Simulation summary

We ran LDA on SnSi3Ge4 (space group P-43m) (remark: without LO-TO splitting) and found that its top zone-centre optical mode is 394 cm^-1.
When VNiSr2O6 (space group P4/mmm) is calculated with PET-OMat-S (machine-learned potential) (remark: without LO-TO splitting), the top zone-centre optical mode is 669 cm^-1.
We ran LDA on Sr2Br3I (space group P-6m2) (remark: without LO-TO splitting) and found that its top zone-centre optical mode is 189 cm^-1.
We ran MACE-MPA-0 (machine-learned potential) on CuCd3Zn4O8 (space group Cm) (remark: without LO-TO splitting) and found that its top zone-centre optical mode is 507 cm^-1.
When HgCaC2O6 (space group R-3) is calculated with PBEsol (remark: without LO-TO splitting), the top zone-centre optical mode is 1375 cm^-1.
We ran MACE-MPA-0 (machine-learned potential) on NbHfPb2O6 (space group P4mm) (remark: without LO-TO splitting) and found that its top zone-centre optical mode is 592 cm^-1.
When cubic CdKF3 is calculated with PBEsol+D3(BJ) (remark: without LO-TO splitting), the top zone-centre optical mode is 459 cm^-1.
We ran Tersoff (force field) on lonsdaleite Ge (biaxially strained by +2.4% in the (10-10) plane) (remark: without LO-TO splitting) and found that its top zone-centre optical mode is 323 cm^-1. Experimentally, unstrained Ge (4-layer polytype, P63/mmc) has a highest zone-centre phonon of 299 cm⁻¹ (powder, Raman).
When AlGa5As6 (space group R3) is calculated with GFN1-xTB (tight binding) (remark: without LO-TO splitting), the top zone-centre optical mode is 315 cm^-1.
We ran MACE-MPA-0 (machine-learned potential) on YSiGeNbS8 (space group I-4m2) (remark: without LO-TO splitting) and found that its top zone-centre optical mode is 515 cm^-1.
When GaAlIn2Sb3As (space group Amm2) is calculated with PBEsol (remark: without LO-TO splitting), the top zone-centre optical mode is 298 cm^-1.
We ran PBEsol on TiHfO4 (space group I-4m2) (+2.4% biaxial strain in (001), no Poisson relaxation) (remark: without LO-TO splitting) and found that its top zone-centre optical mode is 610 cm^-1.
We ran PET-OMAD-S (machine-learned potential) on HfO2 (space group P42/nmc) (uniaxially strained by +3% along [100], zero transverse strain) (remark: without LO-TO splitting) and found that its top zone-centre optical mode is 629 cm^-1. As measured, unstrained HfO2 (monoclinic, P21/c) has a highest zone-centre phonon of 774 cm⁻¹ (highest Raman-active mode, Raman spectroscopy).
We ran PET-OMat-S (machine-learned potential) on Al2NP (space group P3m1) (biaxially strained by -1.2% in the (0001) plane) (remark: without LO-TO splitting) and found that its top zone-centre optical mode is 640 cm^-1.
When SrAl2Te4 (space group I422) is calculated with PET-OMat-S (machine-learned potential) (remark: without LO-TO splitting), the top zone-centre optical mode is 339 cm^-1.
We ran MACE-MPA-0 (machine-learned potential) on Zr2TiHfSe8 (space group C222) (remark: without LO-TO splitting) and found that its top zone-centre optical mode is 204 cm^-1.
We ran PET-OMat-S (machine-learned potential) on NiCoFe2B2 (space group Pma2) (remark: without LO-TO splitting) and found that its top zone-centre optical mode is 530 cm^-1.
We ran SevenNet-l3i5 (machine-learned potential) on PdTiSi (space group F222) (remark: without LO-TO splitting) and found that its top zone-centre optical mode is 325 cm^-1.
When Sc4IrCuAl2 (space group R-3m) is calculated with SevenNet-0 (machine-learned potential) (remark: without LO-TO splitting), the top zone-centre optical mode is 265 cm^-1.
When PbNa2O2 (space group P212121) is calculated with SevenNet-l3i5+D3(BJ) (machine-learned potential) (remark: without LO-TO splitting), the top zone-centre optical mode is 528 cm^-1.
When GaIn2P3 (space group I-4m2) (-3% biaxial strain in (110), no Poisson relaxation) is calculated with PBEsol (remark: without LO-TO splitting), the top zone-centre optical mode is 364 cm^-1.
We ran PBEsol on TaGaC2 (space group P63mc) (remark: without LO-TO splitting) and found that its top zone-centre optical mode is 791 cm^-1.
When α-PtO2 (space group P-3m1) is calculated with rev-vdW-DF2 (remark: without LO-TO splitting), the top zone-centre optical mode is 554 cm^-1. As measured, it has a highest zone-centre phonon of 560 cm⁻¹ (α, Eg, highest of Raman-active modes only, Raman scattering).
We ran MACE-MPA-0 (machine-learned potential) on Ag2Cu3PdSn2 (space group Pm) (remark: without LO-TO splitting) and found that its top zone-centre optical mode is 169 cm^-1.
We ran PBEsol on SnZrSr2O6 (space group I4/m) (remark: without LO-TO splitting) and found that its top zone-centre optical mode is 778 cm^-1.
We ran PBEsol on ZnGa (space group P-6m2) (lattice fixed to that of CdZn) (remark: without LO-TO splitting) and found that its top zone-centre optical mode is 135 cm^-1.
We ran SevenNet-0 (machine-learned potential) on Nb2TaVN4 (space group P4/mmm) (remark: without LO-TO splitting) and found that its top zone-centre optical mode is 477 cm^-1.
We ran PBEsol on hcp Co (biaxially strained by +2.4% in the (0001) plane) (remark: without LO-TO splitting) and found that its top zone-centre optical mode is 267 cm^-1.
We ran PET-MAD-S 1.6 (machine-learned potential) on MoN (space group P63/mmc) (lattice fixed to that of NbN) (remark: without LO-TO splitting) and found that its top zone-centre optical mode is 575 cm^-1.
When CuAu2ClBr2 (space group P3m1) is calculated with LDA (remark: without LO-TO splitting), the top zone-centre optical mode is 200 cm^-1.
We ran PET-OMAD-S (machine-learned potential) on purple plague (Al2Au) (-0.5% uniaxial deformation along [111]) (remark: without LO-TO splitting) and found that its top zone-centre optical mode is 262 cm^-1.
When a two-dimensional structure of GeSSe is calculated with PET-MAD-S 1.6 (machine-learned potential) (remark: without LO-TO splitting), the top zone-centre optical mode is 376 cm^-1.